Calculated properties

With MEAM (force field), we obtain for CoCr8 (I4/mmm) a volume of 11.7 Å³/atom.
Calculations on bcc Ar with PBEsol+D3(BJ) yield a volume of 39.9 Å³/atom.
With PBEsol, we obtain for SnAl2BaO6 (P21/c) (under 2.5 GPa) a volume of 13.0 Å³/atom.
Calculations on Pb2PtLaSi (I4mm) (under uniaxial strain of +1.2% in the [110] direction) with optB88-vdW yield a volume of 26.0 Å³/atom.
Calculations on Zr3O (P6322) (+1.5% biaxial strain in the (11-20) plane) with PBEsol yield a volume of 17.7 Å³/atom. In the lab, unstrained Zr3O (R-3c) shows a volume of 17.83 Å³/atom (diffraction).
Calculations on C2H6Zn (P21/c) (under 2 GPa) with r²SCAN+D4 yield a volume of 8.2 Å³/atom.
Calculations on Mo4Al (I4/m) with LDA yield a volume of 15.0 Å³/atom.
Calculations on Ti3Co5Al4 (Pmm2) with MACE-MPA-0 (machine-learned potential) yield a volume of 13.1 Å³/atom.
With r2SCAN, we obtain for TaSiP (P4/nmm) a volume of 15.1 Å³/atom.
Calculations on ZrS (F-43m) with LDA yield a volume of 22.5 Å³/atom. Experimentally, ZrS (P4/nmm) has a volume of 19.88 Å³/atom (diffraction).
With HSE06, we obtain for HfW2 (P63/mmc) a volume of 18.2 Å³/atom. In experiments on HfW2 (Fd-3m), the volume is 18.23 Å³/atom (diffraction).
With PET-OMat-S (machine-learned potential), we obtain for BaCu3O4 (Cmmm) (-2.25% uniaxial strain along [100]) a volume of 15.4 Å³/atom. Experimentally, unstrained BaCu3O4 (Cmmm) has a volume of 14.80 Å³/atom (diffraction).
With SCAN+rVV10, we obtain for InGaS2 (R-3m) a volume of 20.7 Å³/atom.
Calculations on HI3 (P21/m) (under 6 GPa) with r²SCAN+D3(BJ) yield a volume of 27.3 Å³/atom.
With PET-OMAD-S+D3(BJ) (machine-learned potential), we obtain for Rb2InGaAs2O (Cm) (at 4 GPa) a volume of 21.9 Å³/atom.
Calculations on La2Mg (I4/mmm) with r²SCAN+rVV10 yield a volume of 32.7 Å³/atom.
With LDA, we obtain for Sb (R-3m) a volume of 31.1 Å³/atom. Measurements on Sb (Pm-3m) find a volume of 31.55 Å³/atom (diffraction).
Calculations on PdSc5Ge4 (P4/mmm) with PET-OMAD-S (machine-learned potential) yield a volume of 17.9 Å³/atom.
Calculations on Mg6SSe2Te3 (Pm) with PBEsol yield a volume of 28.8 Å³/atom.
With PET-OMat-S (machine-learned potential), we obtain for Ni5Ga3 (Cmmm) a volume of 11.9 Å³/atom. Experiment gives it a volume of 11.92 Å³/atom (diffraction).
Calculations on PdCoFe10 (P-1) with HSE06 yield a volume of 12.5 Å³/atom.
Calculations on BiAlSiS (P3m1) with r²SCAN+D3(BJ) yield a volume of 26.3 Å³/atom.
With MACE-MPA-0+D3(BJ) (machine-learned potential), we obtain for orthorhombic ZnCu2GeS4 (under uniaxial strain of -1.6% in the [010] direction) a volume of 18.3 Å³/atom.
Calculations on wurtzite ZnS (P63mc) with CHGNet 0.3.0 (machine-learned potential) yield a volume of 20.3 Å³/atom. Measurements on ZnS (P63mc) find a volume of 19.81 Å³/atom (diffraction).
With r2SCAN, we obtain for Sc2Ba2O5 (Pbam) (under 6 GPa) a volume of 14.9 Å³/atom.
With MACE-MPA-0 (machine-learned potential), we obtain for AlGaIn2Sb4 (Amm2) a volume of 32.8 Å³/atom.
With MACE-MPA-0 (machine-learned potential), we obtain for HfAgBaNaS4 (I-4) a volume of 26.6 Å³/atom.
With PBEsol, we obtain for ZnLiRbTe2 (I-4m2) a volume of 28.7 Å³/atom.
Calculations on Al3In4NAs6 (R3m) ((0001)-plane biaxial strain: +3%) with GAM yield a volume of 27.0 Å³/atom.
Calculations on In2MgTe4 (I422) (under 4 GPa) with PBEsol yield a volume of 28.1 Å³/atom.
Calculations on Al3OsHf2 (P63/mmc) with r2SCAN yield a volume of 16.7 Å³/atom.
With PBEsol, we obtain for Pd6Se (R-3m) (under uniaxial strain of +1% in the [1-100] direction) a volume of 14.9 Å³/atom.